First-principles data

| Crystal | Space group | Case | measured | Theory | Remark | Computed band gap [eV] |
|---|---|---|---|---|---|---|
| NaAg2AlF6 | Fm-3m | at a pressure of 3 GPa | - | GGA-PBEsol | - | 2.03 |
| Mg2GdCu | I4/mmm | - | - | HSE | - | 0.00 |
| Si5Ge6C | P3m1 | +1.5% [0001] uniaxial strain, lateral dimensions fixed | - | r²SCAN | - | 0.00 |
| C14H12O8S4 | P-1 | - | - | DD-r2SCANH | - | 2.77 |
| BaSmGe2 | Cmcm | - | - | HSE | - | 0.00 |
| HfZrGa2 | P2_1/c | - | - | HSE | - | 0.00 |
| CaCoS2O8 | C2/m | spins parallel | - | HSE | - | 4.96 |
| HfPt3Se5Te3 | P3m1 | - | - | HSE | - | 0.00 |
| NiCoSi | P4/nmm | using the RuCoSi cell parameters | - | GGA-PBEsol | - | 0.00 |
| C6H16Cu2N2O12 | P-1 | at a pressure of 0.5 GPa | - | HSE06+D3(BJ) | - | 0.74 |
| PF3 | Ama2 | - | - | GW (G₀W₀@r2SCAN) | - | 10.28 |
| Co3CuIn4 | P3m1 | - | - | AM05+SOC | - | 0.00 |
| In2S3 | Cc | -4.5% uniaxial strain along [010], other dimensions held | unstrained In2S3 (β, I41/amd): band gap 2.0 eV | mBEEF | - | 2.39 |
| C8H7Cl4N2O2 | P21/m | at 3 GPa | - | rVV10 | - | 0.00 |
| CoNiAgSb4 | C2/m | (010) biaxial strain, ε = -0.5% | - | LDA | - | 0.00 |
| Ta2MoSe4Te2 | P3m1 | (0001) biaxial strain, ε = +3% | - | LDA | - | 0.00 |
| Sr3Ge2O7 | I4/mmm | -3% uniaxial deformation along [110] | - | r²SCAN | - | 2.34 |
| Cs2HgPo2 | C2/m | - | - | HSE | - | 1.45 |
| HfZrV4Mo2C6 | Pm | using the HfZrTa4Mo2C6 cell parameters | - | HSE | - | 0.00 |
| Mn2NiZn3 | P4/mmm | - | - | BLYP | - | 0.00 |
| TaAs | I41md | +1% uniaxial strain along [100] | - | HSE | - | 0.00 |
| layered perovskite La2Ti2O7 | P2_1 | - | optical gap 4.0 eV | DD-RSH-CAM+SOC | - | 5.67 |
| C2H3P | Cmc21 | - | - | r2SCAN+rVV10 | - | 3.54 |
| Al3Ga2N5 | I-4m2 | - | Al0.6Ga0.4N (alloy, wurtzite, P63mc): band gap 4.72 eV (film, 295 K, optical transmission) | GGA-PBEsol | - | 2.88 |
| GeIrF6 | P3 | - | - | GGA-PBEsol | - | 0.00 |
| Au3Mg | I4/mmm | - | - | r²SCAN | - | 0.00 |
| CuAsS4 | C2/m | - | - | sX-LDA | - | 0.00 |
| RbKBa2Sb2 | P-6m2 | - | - | HSE | - | 0.88 |
| HfTaTeSSe2 | Pm | (001) biaxial strain, ε = +1.2% | - | r2SCAN+rVV10+SOC | - | 0.00 |
| PbHg2ZnTe4 | R3m | - | - | PBEsol0 | doubtful: differences from other cells or methods may come from unequal k-meshes, smearings or other settings | 1.50 |
| Sr2LuBiO6 | C2/m | (010) biaxial strain, ε = +1.6% | - | HSE | - | 3.48 |
| K3BAs2 | C2/c | - | - | r²SCAN | - | 1.84 |